r²SCAN run on hexagonal ScGaAl [P6̄m2] finished: mean atomic volume = 17.7 Å3/atom
r²SCAN run on tetragonal Zr₅Ru₄Zn [P4/mmm] finished: mean atomic volume = 17.5 Å3/atom
r²SCAN run on hexagonal Y₂Fe₁₂As₇ [P6̄] finished: mean atomic volume = 14.9 Å3/atom
r2SCAN+rVV10 run on BaSCl [Immm] finished: mean atomic volume = 31.9 Å3/atom
r²SCAN run on SrPb [Cmcm] finished: mean atomic volume = 36.5 Å3/atom; vs lab value: volume = 35.66 Å³/atom (diffraction)
r2SCAN+rVV10 run on monoclinic Rb₂LaUSe₄ [P2/m] finished: mean atomic volume = 32.9 Å3/atom
r²SCAN run on cubic AgRh₂Se₄ [Fd3̄m] finished: mean atomic volume = 21.1 Å3/atom
r²SCAN run on tetragonal Ag₄Au₅Sn [P4/mmm] finished: mean atomic volume = 18.3 Å3/atom
r²SCAN run on Ba2SrAg2 [P4/mbm] finished: mean atomic volume = 38.5 Å3/atom
r2SCAN+rVV10 run on rhombohedral K₂LiAsBr₆ [R3̄] finished: mean atomic volume = 29.0 Å3/atom
r²SCAN run on tetragonal Y₂NiGa₁₀ [I4/mmm] finished: mean atomic volume = 18.1 Å3/atom
r2SCAN+rVV10 run on hexagonal Na3Sb [P63/mmc] finished: mean atomic volume = 28.8 Å3/atom; vs lab value: volume = 29.48 Å³/atom (diffraction)
r²SCAN run on ScZrPd [P4mm] finished: mean atomic volume = 19.9 Å3/atom
r2SCAN+rVV10 run on orthorhombic TlMgBr₃ [Pnma] finished: mean atomic volume = 28.1 Å3/atom
r²SCAN run on Sr4Ag [I4/m] finished: mean atomic volume = 45.0 Å3/atom
r²SCAN run on NbTeO5 [P1] finished: mean atomic volume = 12.5 Å3/atom
r²SCAN run on rhombohedral BaRhIrCu [R3m] finished: mean atomic volume = 22.7 Å3/atom
r²SCAN run on tetragonal Y₂MgIr₅B₂ [P4/mbm] finished: mean atomic volume = 14.6 Å3/atom
r²SCAN run on K3Hg4F12 [Im-3] finished: mean atomic volume = 18.0 Å3/atom
r2SCAN+rVV10 run on hexagonal LaP [P6₃/mmc] finished: mean atomic volume = 27.3 Å3/atom; vs lab value: LaP (Fm-3m): volume = 27.34 Å³/atom (diffraction)
r²SCAN run on tetragonal NaDyO₂ [I4₁/amd] finished: mean atomic volume = 13.5 Å3/atom
r2SCAN+U run on orthorhombic MnInGaO₄ [Imma] finished: mean atomic volume = 11.8 Å3/atom
r²SCAN run on tetragonal MgHfZrCu [P4mm] finished: mean atomic volume = 19.7 Å3/atom
r²SCAN run on Ti4C3P [R-3m] finished: mean atomic volume = 11.4 Å3/atom